Computed values

monoclinic Sr3Ca3GeO8 (C2/m) was studied in rigid-ion Morse (force field), where its arithmetic mean of the Voigt and Reuss shear moduli equals 52.74 GPa, its Hill Young's modulus EH equals 132.7 GPa, its maximum zone-centre phonon frequency ω_max of the modelled cell equals 658.5 cm^-1, its formation energy referenced to the Fm-3m phases of Ca6GeO8 and Sr6GeO8 equals 33.55 meV/atom, its Poisson's ratio (Hill) equals 0.258 and its speed of sound (longitudinal, polycrystalline) equals 6.217 km/s.
Within GGA-PBEsol, 15R-ZnS (+2.4% uniaxial strain along [11-20]) is found to have an average volume per atom of 19.4 Å3/atom. Experiment gives unstrained ZnS (15-layer polytype, R3m) a volume of 19.85 Å³/atom (diffraction).